Calculated properties

Compound, Space group, Case, Method, Remark, Result, observed
Ga4Al4P7As, R3m, "neutral Ga vacancy (site 1 of 4), 48-atom cell", r2SCAN-L, -, calculated largest gap near E_F 0.980 eV; calculated ε(lowest unoccupied) − ε(highest occupied) 0.000 eV, -
chalcopyrite CdSnP2, I-42d, "Ca substituting for Cd, 1 in 8", PBEsol, -, calculated largest gap near E_F 0.444 eV; calculated ε(lowest unoccupied) − ε(highest occupied) 0.444 eV, "undoped CdSnP2 (chalcopyrite, I-42d): band gap = 1.17 eV (298 K, direct)"
Ga3Al3P4As2, #156, "neutral Ga vacancy (V_Ga) (site 1 of 3), 48-site supercell", DD-RSH-CAM, "doubtful: the moment doesn't fit the electron count, so bands are partly filled on this k-mesh", calculated largest gap near E_F 1.016 eV; calculated ε(lowest unoccupied) − ε(highest occupied) 0.000 eV; total spin moment m_s of the cell 1.5 μB; largest atomic spin magnetic moment 0.314 μB, -
In2Al2PAs3, #115, "Si dopant on a P site (Si_P), on 1 of 4 sublattice sites", HSE06, -, calculated largest gap near E_F 1.217 eV; calculated ε(lowest unoccupied) − ε(highest occupied) 0.000 eV; largest atomic spin magnetic moment 0.144 μB, -
ordered GaP0.125As0.875, #35, "neutral As antisite on the Ga site (As_Ga) (site 4 of 4), 32-site supercell", CAM-B3LYP, -, calculated largest gap near E_F 2.848 eV; calculated ε(lowest unoccupied) − ε(highest occupied) 2.848 eV, -
MgSiO3 post-perovskite, Cmcm, -, DD-PBE0, -, calculated largest gap near E_F 8.569 eV; calculated ε(lowest unoccupied) − ε(highest occupied) 8.569 eV, "MgSiO3 (enstatite, Pbca): band gap = 8.8 eV (300 K, normal-incidence specular reflectance)"
wurtzite-stannite Cu2HgGeS4, Pmn21, "Ga substituting for Ge, 1 in 4", r²SCAN, -, calculated largest gap near E_F 0.484 eV; calculated ε(lowest unoccupied) − ε(highest occupied) 0.000 eV, "undoped Cu2HgGeS4 (high-temperature orthorhombic, Pmn21): band gap = 1.6 eV"
Ba4AgAuO6, #63, "P dopant on an O site (P_O) (site 3 of 3), on 1 of 12 sublattice sites", DD-RSH-CAM, doubtful, calculated largest gap near E_F 1.706 eV; total spin moment m_s of the cell 0.000 μB; largest atomic spin magnetic moment 0.001 μB, -
c-hafnium(IV) nitride, -, "Pd dopant on a Hf site (Pd_Hf), dopant: Pd, 16.7%", r2SCAN0, doubtful, calculated largest gap near E_F 1.551 eV, "undoped Hf3N4 (cubic Th3P4 type, I-43d): band gap = 1.8 eV (nearly direct; spectroscopy combined with theory, soft X-ray spectroscopy)"
Bi2Sb4S2Te7, #156, "Cl dopant on a Te site (Cl_Te) (site 5 of 7), on 1 of 21 sublattice sites", HSE06+D3(BJ), -, calculated largest gap near E_F 0.278 eV; calculated ε(lowest unoccupied) − ε(highest occupied) 0.000 eV, -
CdZnSi2P4, #82, -, LDA, -, calculated largest gap near E_F 1.404 eV; calculated ε(lowest unoccupied) − ε(highest occupied) 1.404 eV, -
KClF2, #166, "Se dopant on a Cl site (Se_Cl), on 1 of 8 sublattice sites", r²SCAN, -, calculated largest gap near E_F 1.844 eV; calculated ε(lowest unoccupied) − ε(highest occupied) 0.000 eV, -
GaAl2As3, #6, "neutral Al antisite on the As site (Al_As) (site 6 of 6), 24-site supercell", DD-RSH-CAM, "doubtful: the moment doesn't fit the electron count, so bands are partly filled on this k-mesh", calculated largest gap near E_F 0.300 eV; calculated ε(lowest unoccupied) − ε(highest occupied) 0.000 eV; total spin moment m_s of the cell 0.750 μB; largest atomic spin magnetic moment 0.090 μB, -
LiScF4, I41/a, "O substituting for F, 1 in 16", r2SCANh, doubtful, calculated largest gap near E_F 3.747 eV, -
In4P2AsSb, #8, "neutral P antisite on the Sb site (P_Sb) (site 2 of 2), 32-site supercell", HSE06, -, calculated largest gap near E_F 0.368 eV; calculated ε(lowest unoccupied) − ε(highest occupied) 0.368 eV, -
RuSi4P4, #1, "Pb dopant on a Si site (Pb_Si) (site 2 of 4), on 1 of 16 sublattice sites", MS-PBEl, -, calculated largest gap near E_F 1.652 eV; calculated ε(lowest unoccupied) − ε(highest occupied) 1.652 eV, "undoped RuSi4P4 (P1): optical gap = 1.9 eV (at an unstated temperature, by diffuse reflectance)"
TiSiC2, #115, "P dopant on a C site (P_C), dopant: P, 12.5%", LDA, -, calculated largest gap near E_F 0.276 eV; calculated ε(lowest unoccupied) − ε(highest occupied) 0.000 eV, -
silver aluminate, #122, "neutral O self-interstitial (O_i), 32-site supercell", r²SCAN, -, calculated largest gap near E_F 1.130 eV; calculated ε(lowest unoccupied) − ε(highest occupied) 0.275 eV, "undoped AgAlO2 (β, cristobalite type): band gap = 2.83 eV"
rutile TiO2, P42/mnm, "Br substituting for O, 12.5% Br", HISS, doubtful, calculated largest gap near E_F 1.667 eV, "undoped TiO2 (rutile, P42/mnm): band gap = 3.0 eV"
K2PdO2, #36, "neutral O vacancy (V_O) (7-fold site), 30-site supercell", DD-r2SCANH, -, calculated largest gap near E_F 3.122 eV; calculated ε(lowest unoccupied) − ε(highest occupied) 3.122 eV, -
RhTeBr, -, two-dimensional (2D) nanosheet, HSE06, -, calculated largest gap near E_F 2.141 eV; calculated ε(lowest unoccupied) − ε(highest occupied) 2.141 eV, -
La2HfZrO7, Imma, -, r²SCAN, -, calculated largest gap near E_F 4.626 eV; calculated ε(lowest unoccupied) − ε(highest occupied) 4.626 eV, -
Al7P4Sb3, #146, "Bi dopant on a Sb site (Bi_Sb), on 1 of 12 sublattice sites", HSE06, -, calculated largest gap near E_F 1.838 eV; calculated ε(lowest unoccupied) − ε(highest occupied) 1.838 eV, -
TlInTiF6, Cm, "neutral F vacancy (site 1 of 4), 36-atom cell", HSE06, -, calculated largest gap near E_F 2.257 eV; calculated ε(lowest unoccupied) − ε(highest occupied) 0.865 eV; total spin moment m_s of the cell 1 μB; largest atomic spin magnetic moment 0.715 μB, -